First-principles data

Q: What does PBE+D3(BJ) give for BiSbTe3 [R3m] (-4.5% uniaxial strain along [11-20])?
A: The volume is 31.9 Å³/atom.

Task: estimate the vdW-DF-cx result for TaMoS4 [Pm].
Answer: volume 17.9 Å³/atom

Task: estimate the PBE result for Ta2NbPO10 [Pm].
Answer: volume 13.3 Å³/atom

Task: estimate the PET-OMAD-S+D3(BJ) (machine-learned potential) result for Y3Sc2N5 [R-3m].
Answer: volume 12.7 Å³/atom

Q: What does PBEsol give for GeSiO4 [F-43m]?
A: The volume is 18.9 Å³/atom.

Q: What does PBEsol give for MnCoB2 [Pmn2_1]?
A: The volume is 7.8 Å³/atom.

Task: estimate the PBEsol result for SnGe [P-6m2] (+2% biaxial strain in the (11-20) plane).
Answer: volume 29.3 Å³/atom

Task: estimate the rev-vdW-DF2 result for PbCdSnTe4 [R3m] (-1.5% uniaxial strain along [0001]).
Answer: volume 31.4 Å³/atom

Task: estimate the PET-MAD-S 1.6 (machine-learned potential) result for In2GaAlAs4 [Pmm2] (-1.6% biaxial strain in the (100) plane).
Answer: volume 25.0 Å³/atom

Q: What does MACE-MPA-0+D3(BJ) (machine-learned potential) give for MgTiO3 [C2/m]?
A: The volume is 10.6 Å³/atom.
In the lab, MgTiO3 (R-3) shows a volume of 10.26 Å³/atom (diffraction).

Task: estimate the r2SCAN result for Ba4BiSb [I4mm] (-3% biaxial strain in the (001) plane).
Answer: volume 42.4 Å³/atom

Task: estimate the PET-OMAD-S (machine-learned potential) result for Si3CGe2 [P3m1] (-1.5% biaxial strain in the (10-10) plane).
Answer: volume 16.9 Å³/atom